Simulation summary

Formula, Space group, System, Theory, Remark, Result, measured
ordered SnS₁.₅Se₀.₅, No. 46, "+1% biaxial strain in the (001) plane, other dimensions held", PET-OMat-S (machine-learned potential), -, E_strain 1.287 meV/atom; mean in-plane stress (negative in compression) 0.804 GPa, -
wurtzite Si₀.₅Ge₀.₅, No. 186, "+3.6% biaxial strain in the (0001) plane, other dimensions held", r2SCAN, -, ⟨d_NN⟩ 2.438 Å; minimum first-shell distance around Si 2.438 Å; longest Si–neighbour distance in the first coordination sphere 2.464 Å, -
TiNbSr₂O₆, No. 123, -, PBE, -, density of states within about 0.2 eV of the Fermi energy 0.194 states/eV per atom, -
rock-salt ZrN, -, -, BLYP, -, density of states within about 0.2 eV of the Fermi energy 0.356 states/eV per atom; avg. Fermi velocity v_F 9.717 10⁵ m/s; shear modulus (VRH average) 140.0 GPa; Hill-averaged Young's modulus 349.7 GPa; C11 480.9 GPa; C12 107.4 GPa, "shear modulus = 157 GPa (cubic rocksalt), Young's modulus = 510 GPa (fcc), C11 = 471 GPa (295 K, neutron scattering), C12 = 88 GPa (rock salt)"
ordered Si₀.₅Sn₀.₅, No. 186, -1% uniaxial strain along [1-100], PET-MAD-S 1.6 (machine-learned potential), without LO-TO splitting, highest-frequency Γ mode without LO–TO splitting 341 cm⁻¹, -
InScAl2N4, R-3m, -, PBEsol, -, volumetric mass density 5.549 g/cm³; ⟨d_NN⟩ 2.124 Å; length of lattice vector a 3.054 Å; cell parameter along the c axis 29.99 Å; average nearest-neighbor distance at the 6-coordinate In site 2.283 Å, -
NiHgLiF₆, No. 163, -, PBE+U, -, net magnetization 0.00 μB/atom, -
ZnCd₃S₃Se, No. 6, +0.75% uniaxial strain along [010], Stillinger-Weber (force field), -, E_strain 0.424 meV/atom; uniaxial stress (tension positive) 0.766 GPa, -